Calculated properties

With GW (G₀W₀@HSE06), we obtain for Au₂AlGaSe₄ (I222) a calculated Eg^dir of 1.721 eV.

Calculations on Pb2Mg2SSe3 (P4mm) (+1.5% biaxial strain in the (110) plane) with LDA yield a calculated Eg^dir of 0.842 eV.

With PET-OMat-S (machine-learned potential), we obtain for ZnCu₂Al₂S₆ (P1) a lowest q = 0 optical phonon frequency ν_opt (minus sign if imaginary) of 67.92 cm^-1.

Calculations on tetracyanoethylene (P4̄3m) with MACE-MPA-0+D3(BJ) (machine-learned potential) (remark: doubtful) yield an enthalpy of formation of 0.25 eV/atom.

With PBEsol+D3(BJ), we obtain for LiCaH3 (Pm-3m) a calculated Eg^dir of 2.174 eV.

With HSE06, we obtain for PtPdAuGa (P4mm) an enthalpy of formation of -0.54 eV/atom.

With SCAN, we obtain for M'-lutetium tantalate ((010) plane strained biaxially by -1.5%) an electron band mass of 1.88 m0.

Calculations on Ca2PdIrIn (Pmmm) with r2SCAN yield a density of 7.258 g/cm³ and an average nearest-neighbor distance of 2.806 angstrom.

With HSE06, we obtain for Os₂B₃ (P6₃/mmc) a volume of 9.4 Å³/atom.

With HSEsol+SOC, we obtain for SrSiCl₆ (Fm3̄m) an electron band mass of 0.46 m0.

In the lab, unstrained CsBr (Pm-3m) shows a band gap of 7.3 eV. Calculations on CsCl-type CsBr (Pm-3m) (-0.8% biaxial strain in the (110) plane) with evGW0@r2SCAN yield a calculated Eg^dir of 7.320 eV.

With HISS, we obtain for Sn₄C₂TeSe (P6̄m2) (at 9 GPa) a volume of 18.1 Å³/atom.

With r2SCAN, we obtain for InAl₄NSb₄ (R3m) a density of 4.525 g/cm³, an average nearest-neighbor distance of 2.470 angstrom, a cell length a of 4.214 angstrom, a lattice parameter c of 51.82 angstrom and a mean Sb-site bond distance (CN = 4) of 2.666 angstrom.

With MACE-MPA-0 (machine-learned potential), we obtain for Pb6SnS3Se4 (Cm) a volume of 28.7 Å³/atom.

Calculations on C₂₂H₁₂Se₄ (P1̄) (in the C₂₂H₁₂S₄ lattice) with r2SCAN+D3(BJ) yield an electron band mass of 1.72 m0.

Calculations on Ta3Co (Cmcm) (on the lattice of Ta3Rh) with PBEsol yield an average nearest-neighbor distance of 2.751 angstrom and a mean Co-site bond distance (CN = 14) of 2.961 angstrom.

Calculations on Ga5Al3P5As3 (Pm) with PET-OMat-S (machine-learned potential) yield a volume of 22.3 Å³/atom.

With MACE-MPA-0 (machine-learned potential), we obtain for CdHg₃MgS₅ (R3m) (at 1.5 GPa) a volume of 25.5 Å³/atom.

Calculations on HfTe (P6̄m2) with HISS yield a volume of 23.1 Å³/atom.

With LDA, we obtain for C₁₂H₁₆Cl₂AgN₄O₈ (P1̄) an enthalpy of formation of -0.23 eV/atom.

When TiMnO3 (R-3) at ambient pressure is measured, the volume is 10.89 Å³/atom (diffraction). With rigid-ion Morse (force field), we obtain for TiMnO₃-II (at 10 GPa) a volume of 10.2 Å³/atom.

Experimentally, unstrained NiTi (phase not stated) has a band gap of 0 eV (metallic, no gap). With HSE06, we obtain for NiTi (P3̄) (sheared by +2.25% between the [0001] and [11̄00] axes) a calculated VBM–CBM gap of 0.00 eV.

Calculations on Ga₃Al₃N₅P (Pmm2) (uniaxially strained by -1% along [010]) with PET-OMat-S (machine-learned potential) yield a strain energy of 0.839 meV per atom and an axial stress under uniaxial loading (tensile positive) of -2.173 GPa.

With PET-OMat-S (machine-learned potential), we obtain for Nb₈Re (I4/mmm) a volume of 17.9 Å³/atom.

With HLE16, we obtain for Mg₂Pb₃S₃Se₂ (Imm2) (at 6 GPa) a calculated VBM–CBM gap of 1.32 eV.

Calculations on MnNi₆Ga (P6̄m2) with r2SCAN-L yield a density of states within about 0.2 eV of the Fermi energy of 0.906 states/eV per atom, a spin polarization ratio near the Fermi energy of -47.61 % and a maximum local spin moment of 3.501 μ_B.

Calculations on Ga₂AlN₂Sb (P3m1) with PET-MAD-S 1.6 (machine-learned potential) yield a lowest q = 0 optical phonon frequency ν_opt (minus sign if imaginary) of 43.54 cm^-1.

With r2SCAN, we obtain for Ti₃Co₂Au₃ (P6̄2m) (sheared by +3.38% between the [112̄0] and [0001] axes) (remark: doubtful) a maximum first-shell bond length around titanium of 2.953 angstrom.

With PET-OMat-S (machine-learned potential), we obtain for Ta₆Pd₇ (R3̄m) an arithmetic mean of the Voigt and Reuss shear moduli of 66.71 GPa, a Young's modulus (Voigt–Reuss–Hill average) of 179.9 GPa, an elastic stiffness coefficient c11 of 307.2 GPa, an elastic stiffness coefficient c12 of 155.9 GPa, an elastic stiffness coefficient c13 of 124.0 GPa and an elastic stiffness coefficient c33 of 355.9 GPa.

With PBEsol, we obtain for SnTiCl6 (Fm-3m) a volume of 33.1 Å³/atom.

Calculations on Al₃Se₂S (Immm) with r2SCAN yield a volume of 19.2 Å³/atom.

With MACE-MPA-0 (machine-learned potential), we obtain for SrCo₃B (Imma) (remark: without LO-TO splitting) a maximum zone-center phonon frequency (no LO-TO splitting) of 562 cm^-1.